Calculations on C (Fd-3m, #227) with r²SCAN yield a computed direct gap E_g,dir of 5.896 eV. In the lab, it shows a smallest direct gap of 7.3 eV (ultraviolet reflectance with Kramers-Kronig analysis).
With SevenNet-l3i5 (machine-learned potential), we obtain for a two-dimensional structure of ZrTe2 an average in-plane Young's modulus of the sheet of 31.87 N/m.
Calculations on BaPbZr2O6 (Amm2) (+4.5% biaxial strain in the (001) plane) with GGA-PBEsol yield a volume per atom of 15.4 A^3/atom.
Calculations on ordered Zr0.5Ti0.5O2 (P-4m2, #115) with GGA-PBEsol yield a formation energy of -3.23 eV per atom. In experiments on ZrTiO4 (alloy, Pbcn), the formation enthalpy is -2024 kJ/mol (298 K, oxide-melt solution calorimetry).
With PBE+D3(BJ), we obtain for InGa3TeSe3 (P3m1, #156) (under uniaxial strain of +1% in the [11-20] direction) (remark: without LO-TO splitting) a highest optical phonon frequency at Γ of 287 1/cm.
With GGA-PBE, we obtain for Ge5SnN8 (Pm) an average electron effective mass of 0.20 m_e.
With LDA, we obtain for paraelectric LiNbO3 (R-3c, #167) (at 1.5 GPa) an average electron effective mass of 0.58 m_e.
Calculations on ordered Sn0.1Si0.4Ge0.5 (Cm, #8) with GFN1-xTB (tight binding) yield a lowest zone-center optical phonon frequency (negative if imaginary) of 45.52 1/cm.
Calculations on HfW2MoN4 (P-3m1, #164) ((11-20)-plane biaxial strain: +2.4%, cell clamped out of plane) with r²SCAN yield a near-Fermi-level density of states (DOS, window half-width ≈ 0.2 eV) of 0.363 states/eV per atom, an energy difference ΔE with respect to the unstrained lattice of 30.75 meV atom⁻¹ and an avg. in-plane stress (+ = tension) of 18.95 GPa.
Calculations on ilmenite CdTiO3 (R-3, #148) with HSE06 yield a computed direct gap E_g,dir of 4.790 eV. As measured, CdTiO3 (R-3) has a band gap of 4.0 eV (film, 151.04 nm, UV-Vis transmission).
With GGA-PBE, we obtain for ZrWN2 (P-3m1, #164) a near-Fermi-level density of states (DOS, window half-width ≈ 0.2 eV) of 0.281 states/eV per atom and a ⟨v_F⟩ of 3.938 10⁵ m/s.
Calculations on PbAl2TiO6 (I-42m, #121) (at 15 GPa) with AM05 yield an average electron effective mass of 1.35 m_e.
Calculations on Na3V6N11 (P4bm, #100) (+3.6% (100) biaxial strain) with GGA-PBEsol yield an average electron effective mass of 1.61 m_e.
With rev-vdW-DF2, we obtain for AlN (P63/mmc) (remark: without LO-TO splitting) a highest optical phonon frequency at Γ of 864 1/cm. Experiment gives AlN (F-43m) a highest zone-centre phonon of 646 cm⁻¹ (film, infrared spectroscopic ellipsometry).
With GGA-PBEsol, we obtain for HfNb2CN2 (C2/m, #12) a near-Fermi-level density of states (DOS, window half-width ≈ 0.4 eV) of 0.330 states/eV per atom and a relative energy vs. Immm ordering of -23.89 meV atom⁻¹.
Calculations on tetragonal WSi2 with revPBE yield a volume per atom of 13.8 A^3/atom. Experimentally, it has a volume of 13.48 Å³/atom (diffraction).
Calculations on Sr2TiSnO6 (Pmm2, #25) with r²SCAN yield a formation energy of -2.99 eV per atom.
With MACE-MPA-0+D3(BJ) (machine-learned potential), we obtain for ordered Cd0.25Zn0.75O (P-43m, #215) (remark: without LO-TO splitting) a highest optical phonon frequency at Γ of 502 1/cm.
Calculations on Mo2ZrSi2 (I4/mmm, #139) with SevenNet-l3i5 (machine-learned potential) (remark: without LO-TO splitting) yield a highest optical phonon frequency at Γ of 496 1/cm.
Calculations on HfZrTi2S8 (P3m1, #156) (+1.5% (0001) biaxial strain) with optB88-vdW yield an energy difference ΔE with respect to the unstrained lattice of 4.751 meV atom⁻¹ and an avg. in-plane stress (+ = tension) of 2.361 GPa.
Calculations on chalcopyrite CuAlTe2 with HSE06 yield a computed direct gap E_g,dir of 1.950 eV. Experimentally, CuAlTe2 (I-42d) has a band gap of 2.06 eV.
With GGA-PBEsol, we obtain for 4H-SiC (P63mc) (+1.2% shear strain between [11-20] and [1-100]) a static relative permittivity of 10.6. Measurements on unstrained SiC (4H, P63mc) find a static permittivity of 10 (300 K).
Calculations on ThSbTe (P4/nmm) with SevenNet-0 (machine-learned potential) yield a G_Hill of 20.41 GPa, a VRH-averaged elastic modulus E of 55.35 GPa, a C11 of 81.48 GPa, a C12 of 61.44 GPa, a C13 of 47.80 GPa and a C33 of 98.41 GPa.
Calculations on half-Heusler HfNiSi (under uniaxial strain of +1.5% in the [001] direction) with GGA-PBEsol yield a volume per atom of 15.8 A^3/atom.